Simulation summary

r²SCAN run on orthorhombic Zr3NiIr2GaAl2 [Amm2, orthorhombic] finished: V_zz(Ni) = 2.82 ×10²¹ V/m², η of the EFG at Ni = 0.30, Ni quadrupolar coupling magnitude = 11.1 MHz, position of the highest-frequency peak in the nickel NQR spectrum = 5.62 MHz, V_zz(Ga) = 2.75 ×10²¹ V/m², η of the EFG at Ga = 0.79
r2SCAN+U run on Suzuki phase Na6MnCl8 finished: V_zz(Na) = 0.23 ×10²¹ V/m², η of the EFG at Na = 0.55, Na quadrupolar coupling magnitude = 0.568 MHz, position of the highest-frequency peak in the sodium NQR spectrum = 0.298 MHz, V_zz(Mn) = 0.00 ×10²¹ V/m²
r²SCAN run on orthorhombic Cu5ZnGe [Cmmm, orthorhombic] finished: V_zz(Zn) = 7.34 ×10²¹ V/m², η of the EFG at Zn = 0.55, Zn quadrupolar coupling magnitude = 21.7 MHz, position of the highest-frequency peak in the zinc NQR spectrum = 6.17 MHz, V_zz(Ge) = 6.72 ×10²¹ V/m², η of the EFG at Ge = 0.45
r2SCAN+rVV10 run on tetragonal Bi [I4/mmm, tetragonal] finished: V_zz(Bi) = -23.5 ×10²¹ V/m², η of the EFG at Bi = 0.00, Bi quadrupolar coupling magnitude = 240 MHz, position of the highest-frequency peak in the bismuth NQR spectrum = 40.0 MHz; vs expt.: Bi (R-3m): quadrupole coupling 48.8 MHz (for Bi, for ²⁰⁹Bi, at 300 K, by nuclear quadrupole resonance, on a polycrystal)
r²SCAN run on tetragonal ScRhCuSi2 [I-4m2, tetragonal] finished: V_zz(Cu) = 2.35 ×10²¹ V/m², η of the EFG at Cu = 0.00, Cu quadrupolar coupling magnitude = 12.5 MHz, position of the highest-frequency peak in the copper NQR spectrum = 6.25 MHz, V_zz(Si) = -0.90 ×10²¹ V/m², η of the EFG at Si = 0.86
r²SCAN run on orthorhombic Hf2Ti3Sn [Fmmm, orthorhombic] finished: V_zz(Sn) = 10.1 ×10²¹ V/m², η of the EFG at Sn = 0.13
r2SCAN+rVV10 run on orthorhombic AgTlPo [Pnma, orthorhombic] finished: V_zz(Ag) = 3.69 ×10²¹ V/m², η of the EFG at Ag = 0.38, V_zz(Tl) = 3.05 ×10²¹ V/m², η of the EFG at Tl = 0.37, V_zz(Po) = -13.8 ×10²¹ V/m², η of the EFG at Po = 0.05
r²SCAN run on hexagonal SrPd2Ag3 [P6/mmm, hexagonal] finished: V_zz(Sr) = 7.24 ×10²¹ V/m², η of the EFG at Sr = 0.00, Sr quadrupolar coupling magnitude = 53.4 MHz, position of the highest-frequency peak in the strontium NQR spectrum = 8.90 MHz, V_zz(Pd) = -4.92 ×10²¹ V/m², η of the EFG at Pd = 0.00
r²SCAN run on tetragonal MgCuIn2 [P4mm, tetragonal] finished: V_zz(Mg) = 0.64 ×10²¹ V/m², η of the EFG at Mg = 0.00, Mg quadrupolar coupling magnitude = 3.07 MHz, position of the highest-frequency peak in the magnesium NQR spectrum = 0.921 MHz, V_zz(Cu) = 0.04 ×10²¹ V/m², η of the EFG at Cu = 0.00
r²SCAN run on tetragonal YNiAuSi2 [I-4m2, tetragonal] finished: V_zz(Y) = 0.53 ×10²¹ V/m², η of the EFG at Y = 0.00, V_zz(Ni) = 0.12 ×10²¹ V/m², η of the EFG at Ni = 0.00, Ni quadrupolar coupling magnitude = 0.474 MHz, position of the highest-frequency peak in the nickel NQR spectrum = 0.237 MHz
r²SCAN run on monoclinic Y2Zr3Ni4 [P2_1/c, monoclinic] finished: V_zz(Y) = 5.76 ×10²¹ V/m², η of the EFG at Y = 0.29
r²SCAN run on tetragonal SrPd2SnAs [P4/nmm, tetragonal] finished: V_zz(As) = -11.8 ×10²¹ V/m², η of the EFG at As = 0.00, As quadrupolar coupling magnitude = 88.9 MHz, position of the highest-frequency peak in the arsenic NQR spectrum = 44.4 MHz